DFT results

defect chalcopyrite HgGa2Te4 (I-4) by HSE06@PBE → calculated smallest direct gap 1.449 eV
ordered W0.5Mo0.5S2 (P-6m2) by r²SCAN+rVV10 → lowest optical-branch frequency at the BZ center (negative for an imaginary mode) 27.81 cm^-1
ordered CdS0.5Se0.5 (P3m1) by DFT (PBE) → cell volume per atom 27.7 Å³/atom
Y4FeGa6Ge6 (Im-3m) by DFT (PBE) → cell volume per atom 18.9 Å³/atom
InAuCuSn (P3m1) by DFT (PBEsol) → cell volume per atom 20.0 Å³/atom
CrPtS4 (P2/m) by DFT (PBE) → calculated band-gap energy 0.00 eV
ordered Ga0.5Al0.5N (R-3m), under biaxial strain of +2% in the (0001) plane by DFT (PBEsol) → cell volume per atom 9.2 Å³/atom
W2NbS4Se2 (Cm) by PBE+D3(BJ) → N(EF) 0.366 states/eV per atom
Co3Ag3Ga2 (Pmmm) by DFT (PBE) → electronic DOS in a window of about ±0.2 eV centered on the Fermi energy 0.821 states/eV per atom, spin polarisation of the electronic states near the Fermi level -50.55 %, highest spin moment of any atom 1.606 μ_B
delafossite silver indium oxide by PBE+D4 (remark: without LO-TO splitting) → highest phonon wavenumber at q = 0 (without LO–TO splitting) 590 cm^-1; vs experiment: highest zone-centre phonon 614 cm⁻¹ (3-layer polytype, powder, Raman)
TiReS4 (P-6m2) by PBE+D3(BJ) → electronic DOS in a window of about ±0.2 eV centered on the Fermi energy 0.650 states/eV per atom, spin polarisation of the electronic states near the Fermi level 32.24 %, highest spin moment of any atom 0.260 μ_B
HfMoTi2O8 (C2/m) by MACE-MPA-0 (machine-learned potential) → lowest optical-branch frequency at the BZ center (negative for an imaginary mode) -148.3 cm^-1
Ba3Ti2SnO9 (Cmmm), uniaxial strain ∥ [100]: +2.4%, transverse dimensions constant by DFT (r2SCAN) → mean nearest-neighbour distance 2.167 angstrom, shortest center-to-vertex distance in the Ba coordination polyhedron 2.772 angstrom, d_max from Ba to its first coordination shell 2.923 angstrom
ordered Ge0.875Sn0.125 (P3m1), under biaxial strain of +1% in the (0001) plane by DFT-LDA → calculated band-gap energy 0.00 eV; vs experiment: Ge0.875Sn0.125 (alloy, Fd-3m): band gap 0.46 eV (film, 295 K, photoluminescence peak)
strontium titanium oxide (SrTiO3) (Amm2), uniaxial strain ∥ [100]: +1.6%, transverse dimensions constant by DFT (PBEsol) (remark: without LO-TO splitting) → highest phonon wavenumber at q = 0 (without LO–TO splitting) 536 cm^-1; vs experiment: unstrained SrTiO3 (cubic perovskite, Pm-3m): highest zone-centre phonon 546.1 cm⁻¹ (single crystal, 300 K, FTIR reflectivity)
In3Al3PAs5 (Cm), under uniaxial strain of -4.5% in the [001] direction by DFT-LDA → conduction-band effective mass 0.06 m_e